Computed values

InAlO<sub>3</sub> (C2/m) by DFT-PBEsol => unit-cell parameter a 11.20 Å, b 3.055 Å, lattice constant c 6.572 Å, density 5.780 g/cm³, average nearest-neighbor distance ⟨d<sub>NN</sub>⟩ 1.927 Å, interaxial angle β in the conventional cell 104.2 deg
full-Heusler MnCo<sub>2</sub>Sb by rSCAN => mean atomic volume 13.3 Å³ per atom
CaLiBi (P4/nmm) by DFT-PBEsol => single-crystal elastic constant C13 22.46 GPa, single-crystal elastic constant C33 45.52 GPa, single-crystal elastic constant C44 26.76 GPa, Hill-averaged Poisson ratio 0.209, longitudinal acoustic velocity (polycrystalline average) 3.510 km/s, transverse acoustic velocity v<sub>T</sub> in polycrystalline form 2.129 km/s
HfWN<sub>2</sub> (P-3m1), +1% biaxial strain parallel to (10-10) by WC => average DOS within approximately ±0.2 eV of the Fermi level 0.209 states/eV per atom, mean Fermi speed 4.241 10⁵ m/s
MgCuAsCl (I-4m2) by PET-MAD-S 1.6 (machine-learned potential) => mean atomic volume 19.4 Å³ per atom
ordered Sc<sub>0.8</sub>In<sub>0.2</sub>N (R-3m) by MACE-MPA-0+D3(BJ) (machine-learned potential) => mean atomic volume 11.5 Å³ per atom
Ta<sub>3</sub>WMo<sub>2</sub> (Amm2), -1.5% axial strain in the [010] direction by DFT-PBE => average DOS within approximately ±0.2 eV of the Fermi level 0.699 states/eV per atom
HfNbGe<sub>2</sub>Si<sub>2</sub> (C2), -1% axial strain in the [010] direction by PET-OMat-S (machine-learned potential) => mean atomic volume 16.2 Å³ per atom
SmO (P6<sub>3</sub>/mmc), P = 12 GPa by DFT-PBE => average DOS within approximately ±0.2 eV of the Fermi level 2.914 states/eV per atom, mean Fermi speed 0.400 10⁵ m/s, DOS spin polarization near E<sub>F</sub> 97.80 %, maximum site-projected spin moment 5.470 μB, enthalpy referenced to the rock salt (B1) polymorph 218.8 meV per atom
monoclinic AlGa2InO6 (Cm, No. 8) by DFT-r2SCAN (remark: doubtful) => mean atomic volume 11.2 Å³ per atom
KFeSe<sub>2</sub> (C2/c) by DFT-PBEsol => maximum site-projected spin moment 2.691 μB; vs experiment: ordered moment = 3 μB (for Fe, give or take 0.2)
Li2TaNbO6 (Fm-3m) by SevenNet-l3i5 (machine-learned potential) => mean atomic volume 12.5 Å³ per atom
Cs<sub>2</sub>Ni<sub>2</sub>Ge<sub>2</sub>O<sub>7</sub> (P-31m) by DFT-r2SCAN => net magnetic moment μ 0.00 Bohr magnetons per atom
In2GaAlS6 (R3) by DFT-PBE => unit-cell parameter a 6.408 Å, lattice constant c 17.18 Å, density 4.231 g/cm³, average nearest-neighbor distance ⟨d<sub>NN</sub>⟩ 2.441 Å, min. Ga–1NN distance 2.415 Å, maximum first-shell Ga–neighbour separation r<sub>max</sub> 2.659 Å
Rb<sub>2</sub>AgSbCl<sub>6</sub> (Fm-3m), biaxially strained by +2.4% in the (111) plane, cell otherwise fixed by DFT-r2SCAN => directional harmonic mean hole mass ⟨1/m<sub>h</sub>*⟩⁻¹ 0.425 m0, elastic strain energy 5.680 meV per atom, average in-plane stress (tensile positive) 1.349 GPa
HfPtSi (Pnma), +1.5% biaxial strain in the (001) plane, other dimensions held by HSEsol => computed E<sub>gap</sub> 0.00 eV
Sc<sub>2</sub>InN<sub>3</sub> (P-3m1), +2% [0001] uniaxial strain, lateral dimensions fixed by r²SCAN+D3(BJ) => mean high-frequency relative permittivity 8.464, n<sub>∞</sub> (orientational average) 2.909, signed birefringence (n<sub>ε</sub> − n<sub>ω</sub>) -0.014
FeCo<sub>2</sub>Ni (P2/m) by DFT (LDA) => computed E<sub>gap</sub> 0.00 eV
GeGa2Te4 (R3m) by SevenNet-0 (machine-learned potential) (remark: doubtful: it includes the strain energy of another functional's geometry) => ΔE<sub>f</sub> -0.18 eV per atom
RuCoNi<sub>2</sub>Si<sub>8</sub> (P2/m), -1% biaxial strain parallel to (001) by DFT (LDA) => average DOS within approximately ±0.4 eV of the Fermi level 0.253 states/eV per atom, elastic strain energy 2.522 meV per atom, average in-plane stress (tensile positive) -3.145 GPa
BaAl<sub>2</sub>Te<sub>4</sub> (I422) by DFT-PBEsol => ΔE<sub>f</sub> -0.85 eV per atom
WReSSe<sub>3</sub>, two-dimensional (2D) nanosheet by PET-OMat-S (machine-learned potential) => ΔE<sub>f</sub> -0.43 eV per atom
dimanganese phosphide (P-62m), NM calculation by DFT-PBEsol => unit-cell parameter a 5.599 Å, lattice constant c 3.532 Å, density 7.319 g/cm³, average nearest-neighbor distance ⟨d<sub>NN</sub>⟩ 2.206 Å; vs experiment: Mn2P (Fe2P type, P-62m): a = 6.074, c = 3.454 Å, density = 6.32 g/cm³
W<sub>2</sub>MoReS<sub>8</sub> (Imm2) by PBE+D3(BJ) => average DOS within approximately ±0.4 eV of the Fermi level 0.233 states/eV per atom